First-principles data

formula	symmetry	system	experiment	theory	result
trigonal ReSnS2Se2	P3m1	-	-	rev-vdW-DF2	a-axis lattice constant 3.613 Å; unit cell dimension c 11.70 Å; density 6.618 g/cm3; average nearest-neighbor distance ⟨dNN⟩ 2.539 Å
monoclinic GeSi2O6	C2	(100) in-plane biaxial strain of +0.5%	-	GGA-PBE	a-axis lattice constant 8.780 Å; unit-cell edge length b 5.025 Å; unit cell dimension c 5.614 Å; density 3.014 g/cm3; average nearest-neighbor distance ⟨dNN⟩ 1.656 Å; minimum first-shell coordination distance d_min of O 1.638 Å
antiperovskite Cr3GaN	Pm-3m	+1.5% uniaxial strain along [111]	unstrained Cr3GaN (cubic antiperovskite, Pm-3m): a = 3.879 Å	GGA-PBE	a-axis lattice constant 3.829 Å; density 7.095 g/cm3; average nearest-neighbor distance ⟨dNN⟩ 2.069 Å; minimum first-shell coordination distance d_min of Cr 1.914 Å; longest center-to-vertex distance in the Cr coordination polyhedron 1.914 Å; average transverse strain -0.500 %
quartz-type GaAsO4	-	[11-20] axis strained uniaxially by -1.6%	unstrained GaAsO4 (P3121): a = 4.997, c = 11.386 Å (experimental value quoted from Cambon et al.); unstrained GaAsO4 (hexagonal, P3121): density = 4.2 g/cm³ (calculated from X-ray cell)	GGA-PBEsol	a-axis lattice constant 5.008 Å; unit cell dimension c 11.52 Å; density 4.202 g/cm3; average nearest-neighbor distance ⟨dNN⟩ 1.728 Å; minimum first-shell coordination distance d_min of Ga 1.834 Å; longest center-to-vertex distance in the Ga coordination polyhedron 1.844 Å